Computed values

In4SbAs3 (space group P-43m)
functional: GGA-PBEsol
Vickers hardness (empirical estimate): 3.658 GPa
longitudinal speed of sound in a polycrystal: 3.885 km/s
transverse speed of sound in a polycrystal: 2.070 km/s
elastic Debye temperature: 222.6 K

zinc-blende AlP (space group F-43m)
functional: PET-OMAD-S (machine-learned potential)
Vickers hardness (empirical estimate): 6.489 GPa
longitudinal speed of sound in a polycrystal: 7.721 km/s
transverse speed of sound in a polycrystal: 4.275 km/s
elastic Debye temperature: 518.4 K
experimental value: Knoop hardness = 500 kgf/mm², or 4.9 GPa (zincblende, 300 K), Debye temperature = 687 K (300 K)

InB3P4 (space group P-43m)
functional: MACE-MPA-0 (machine-learned potential)
Vickers hardness (empirical estimate): 6.481 GPa
longitudinal speed of sound in a polycrystal: 6.669 km/s
transverse speed of sound in a polycrystal: 3.358 km/s
elastic Debye temperature: 456.8 K

alpha-Sn
functional: PET-OMAD-S (machine-learned potential)
Vickers hardness (empirical estimate): 2.776 GPa
longitudinal speed of sound in a polycrystal: 3.420 km/s
transverse speed of sound in a polycrystal: 1.802 km/s
elastic Debye temperature: 183.7 K
experimental value: Debye temperature = 210 K (gray); Sn (I41/amd): Vickers hardness = 0.05 GPa, longitudinal speed of sound = 3.32 km/s (polycrystal, 295 K), transverse speed of sound = 1.7 km/s

gallium antimonide (GaSb)
functional: PET-OMAD-S (machine-learned potential)
Vickers hardness (empirical estimate): 3.973 GPa
longitudinal speed of sound in a polycrystal: 3.861 km/s
transverse speed of sound in a polycrystal: 2.172 km/s
elastic Debye temperature: 235.5 K
experimental value: microindentation hardness = 4.48 GPa, longitudinal speed of sound = 4.26 km/s (298 K), transverse speed of sound = 2.52 km/s, Debye temperature = 266 K (zincblende, 300 K)

zinc-blende AlN
functional: PET-MAD-S 1.6 (machine-learned potential)
Vickers hardness (empirical estimate): 20.00 GPa
longitudinal speed of sound in a polycrystal: 10.63 km/s
transverse speed of sound in a polycrystal: 6.372 km/s
elastic Debye temperature: 960.5 K
experimental value: AlN (P63mc): Vickers hardness = 12.01 GPa (298 K), transverse speed of sound = 6.396 km/s (single crystal, average of measured single-crystal elastic constants), Debye temperature = 970 K (300 K); AlN (wurtzite, P63mc): longitudinal speed of sound = 10127 m/s

indium antimonide (InSb)
functional: PET-MAD-S 1.6 (machine-learned potential)
Vickers hardness (empirical estimate): 3.202 GPa
longitudinal speed of sound in a polycrystal: 3.595 km/s
transverse speed of sound in a polycrystal: 1.943 km/s
elastic Debye temperature: 197.4 K
experimental value: Knoop hardness = 223 kgf/mm² (zincblende, 300 K), longitudinal speed of sound = 3.66 km/s (298 K), transverse speed of sound = 1.91 km/s (293 K), Debye temperature = 202 K

In4Sb3P (space group P-43m)
functional: GGA-PBEsol
Vickers hardness (empirical estimate): 3.388 GPa
longitudinal speed of sound in a polycrystal: 3.741 km/s
transverse speed of sound in a polycrystal: 2.015 km/s
elastic Debye temperature: 210.7 K

Al4As3P (space group P-43m)
functional: PET-OMat-S+D3(BJ) (machine-learned potential)
Vickers hardness (empirical estimate): 6.180 GPa
longitudinal speed of sound in a polycrystal: 6.185 km/s
transverse speed of sound in a polycrystal: 3.462 km/s
elastic Debye temperature: 408.8 K

tin germanide (SnGe) (space group F-43m)
functional: GGA-PBE
Vickers hardness (empirical estimate): 4.346 GPa
longitudinal speed of sound in a polycrystal: 3.947 km/s
transverse speed of sound in a polycrystal: 2.352 km/s
elastic Debye temperature: 248.0 K

zinc-blende SiGe
functional: PET-OMAD-S (machine-learned potential)
Vickers hardness (empirical estimate): 6.993 GPa
longitudinal speed of sound in a polycrystal: 5.922 km/s
transverse speed of sound in a polycrystal: 3.427 km/s
elastic Debye temperature: 409.1 K

indium gallium arsenide (In3GaAs4) (space group P-43m)
functional: AM05
remark: doubtful: the k-mesh, or the interpolation on it, may be too coarse
Vickers hardness (empirical estimate): 3.287 GPa
longitudinal speed of sound in a polycrystal: 4.008 km/s
transverse speed of sound in a polycrystal: 2.002 km/s
elastic Debye temperature: 222.1 K

Sn4C3Ge (space group P-43m)
functional: r2SCAN meta-GGA
Vickers hardness (empirical estimate): 9.533 GPa
longitudinal speed of sound in a polycrystal: 5.399 km/s
transverse speed of sound in a polycrystal: 3.138 km/s
elastic Debye temperature: 389.2 K

tin silicide (Sn5Si3) (space group P-43m)
functional: PET-OMat-S (machine-learned potential)
Vickers hardness (empirical estimate): 4.614 GPa
longitudinal speed of sound in a polycrystal: 4.304 km/s
transverse speed of sound in a polycrystal: 2.555 km/s
elastic Debye temperature: 270.9 K

cubic diamond (C)
functional: SevenNet-0 (machine-learned potential)
Vickers hardness (empirical estimate): 41.42 GPa
longitudinal speed of sound in a polycrystal: 14.71 km/s
transverse speed of sound in a polycrystal: 8.849 km/s
elastic Debye temperature: 1632 K
experimental value: microindentation hardness = 10060 kgf/mm² (diamond), longitudinal speed of sound = 17.5 km/s (diamond), transverse speed of sound = 12.35 km/s (295 K, Voigt-Reuss-Hill average of measured elastic constants), Debye temperature = 1860 K (diamond, 3-layer polytype, calorimetric, fitted where Cm = half of 3R)

In4As3P (space group P-43m)
functional: GFN1-xTB (tight binding)
Vickers hardness (empirical estimate): 2.263 GPa
longitudinal speed of sound in a polycrystal: 3.774 km/s
transverse speed of sound in a polycrystal: 1.672 km/s
elastic Debye temperature: 185.7 K

In4As3N (space group P-43m)
functional: GGA-PBEsol
remark: doubtful: differences from other cells or methods may come from unequal k-meshes, smearings or other settings
Vickers hardness (empirical estimate): 3.820 GPa
longitudinal speed of sound in a polycrystal: 4.135 km/s
transverse speed of sound in a polycrystal: 2.068 km/s
elastic Debye temperature: 237.8 K

indium phosphide (InP)
functional: MACE-MPA-0 (machine-learned potential)
Vickers hardness (empirical estimate): 4.310 GPa
longitudinal speed of sound in a polycrystal: 4.856 km/s
transverse speed of sound in a polycrystal: 2.510 km/s
elastic Debye temperature: 279.8 K
experimental value: microindentation hardness = 4.1 GPa, longitudinal speed of sound = 5.13 km/s, transverse speed of sound = 3.1 km/s, Debye temperature = 420 K

Ga4SbAs3 (space group P-43m)
functional: GFN1-xTB (tight binding)
Vickers hardness (empirical estimate): 4.107 GPa
longitudinal speed of sound in a polycrystal: 4.251 km/s
transverse speed of sound in a polycrystal: 2.303 km/s
elastic Debye temperature: 260.6 K

gallium arsenide (GaAs)
functional: GFN1-xTB (tight binding)
Vickers hardness (empirical estimate): 4.415 GPa
longitudinal speed of sound in a polycrystal: 4.363 km/s
transverse speed of sound in a polycrystal: 2.421 km/s
elastic Debye temperature: 278.0 K
experimental value: Knoop hardness = 750 kgf/mm², or 7.35 GPa (cubic, 298 K), longitudinal speed of sound = 5.09 km/s (298 K), transverse speed of sound = 3.35 km/s (300 K), Debye temperature = 348 K (zinc blende, from elastic constants)

In4AsN3 (space group P-43m)
functional: RPBE
Vickers hardness (empirical estimate): 5.420 GPa
longitudinal speed of sound in a polycrystal: 4.653 km/s
transverse speed of sound in a polycrystal: 2.447 km/s
elastic Debye temperature: 300.4 K

SC16 AlAs
functional: GFN1-xTB (tight binding)
Vickers hardness (empirical estimate): 5.368 GPa
longitudinal speed of sound in a polycrystal: 5.122 km/s
transverse speed of sound in a polycrystal: 2.854 km/s
elastic Debye temperature: 352.2 K
experimental value: AlAs (F-43m): Knoop hardness = 5 GPa, longitudinal speed of sound = 5.7 km/s (approximate, derived from GaAs/AlAs superlattice line frequencies with elastic model, along growth axis, Raman folded acoustic phonons); AlAs (cubic, F-43m): Debye temperature = 417 K (300 K)

In4N3P (space group P-43m)
functional: PET-OMAD-S (machine-learned potential)
Vickers hardness (empirical estimate): 5.893 GPa
longitudinal speed of sound in a polycrystal: 5.054 km/s
transverse speed of sound in a polycrystal: 2.501 km/s
elastic Debye temperature: 320.6 K

indium gallium phosphide (In3GaP4) (space group P-43m)
functional: PET-OMAD-S (machine-learned potential)
Vickers hardness (empirical estimate): 4.856 GPa
longitudinal speed of sound in a polycrystal: 4.864 km/s
transverse speed of sound in a polycrystal: 2.630 km/s
elastic Debye temperature: 302.9 K

Ge
functional: DFT-LDA
Vickers hardness (empirical estimate): 7.147 GPa
longitudinal speed of sound in a polycrystal: 4.962 km/s
transverse speed of sound in a polycrystal: 2.990 km/s
elastic Debye temperature: 347.2 K
experimental value: Knoop hardness = 780 kgf/mm² (diamond, 300 K), longitudinal speed of sound = 5.18 km/s (293 K), transverse speed of sound = 3.1 km/s (293 K), Debye temperature = 374 K (compiled low-temperature limit)

zinc-blende GaP (space group F-43m)
functional: PET-OMat-S (machine-learned potential)
Vickers hardness (empirical estimate): 7.489 GPa
longitudinal speed of sound in a polycrystal: 5.938 km/s
transverse speed of sound in a polycrystal: 3.518 km/s
elastic Debye temperature: 421.4 K
experimental value: Knoop hardness = 945 kgf/mm² (300 K), longitudinal speed of sound = 6.32 km/s (298 K), transverse speed of sound = 3.75 km/s, Debye temperature = 436 K (calorimetric, low-temperature limit)

zinc-blende BP
functional: SevenNet-l3i5 (machine-learned potential)
Vickers hardness (empirical estimate): 8.243 GPa
longitudinal speed of sound in a polycrystal: 8.443 km/s
transverse speed of sound in a polycrystal: 4.298 km/s
elastic Debye temperature: 630.9 K
experimental value: Vickers hardness = 33 GPa (indentation), Debye temperature = 950 K (calorimetric, T→0 limit from published cryogenic heat capacities)

indium arsenide (InAs) (space group Pa-3)
functional: GGA-PBEsol
Vickers hardness (empirical estimate): 4.014 GPa
longitudinal speed of sound in a polycrystal: 3.836 km/s
transverse speed of sound in a polycrystal: 2.079 km/s
elastic Debye temperature: 234.3 K
experimental value: InAs (F-43m): longitudinal speed of sound = 4.35 km/s, transverse speed of sound = 2.35 km/s; InAs (sphalerite, F-43m): Vickers hardness = 3.3 GPa, Debye temperature = 249 K

tin germanide (Sn3Ge5) (space group P-43m)
functional: MACE-MPA-0 (machine-learned potential)
Vickers hardness (empirical estimate): 3.258 GPa
longitudinal speed of sound in a polycrystal: 3.870 km/s
transverse speed of sound in a polycrystal: 1.989 km/s
elastic Debye temperature: 220.0 K

Sn3SiC4 (space group P-43m)
functional: SevenNet-l3i5 (machine-learned potential)
Vickers hardness (empirical estimate): 11.86 GPa
longitudinal speed of sound in a polycrystal: 6.240 km/s
transverse speed of sound in a polycrystal: 3.589 km/s
elastic Debye temperature: 484.2 K

Al4Sb3P (space group P-43m)
functional: PET-OMAD-S (machine-learned potential)
Vickers hardness (empirical estimate): 4.470 GPa
longitudinal speed of sound in a polycrystal: 4.969 km/s
transverse speed of sound in a polycrystal: 2.747 km/s
elastic Debye temperature: 305.0 K

Al4Sb3As (space group P-43m)
functional: MACE-MPA-0+D3(BJ) (machine-learned potential)
Vickers hardness (empirical estimate): 4.116 GPa
longitudinal speed of sound in a polycrystal: 4.895 km/s
transverse speed of sound in a polycrystal: 2.551 km/s
elastic Debye temperature: 282.7 K